lithium metagermanate (Cmc2$_{1}$) by HSE06@PBE => computed band gap E$_{g}$ 5.56 eV [measured: optical gap = 6.0 eV]
TiSn$_{3}$S$_{8}$ (R-3m), V$_\text{S}^{0}$ (next to 3 Sn), periodic cell with 24 atoms by B3LYP => computed largest E$_{g}$ near the Fermi energy 1.281 eV, computed HOMO-LUMO energy gap ΔE$_{HL}$ 1.281 eV
Si$_{4}$GeC$_{3}$ (P-43m), Ga$_\text{Si}$, substituted fraction x = 1/16 by PBEsol => unit-cell parameter a 4.665 angstrom, mean distance between the dopant and its 4 nearest neighbours 2.143 angstrom, relative change in volume per atom 0.624 %
YSi$_{2}$TaO$_{8}$ (I-4m2), H$_\text{i}^{0}$, pure-element reservoirs, 36-atom supercell by WC (remark: doubtful: it includes the strain energy of another functional's geometry) => formation enthalpy 1.25 eV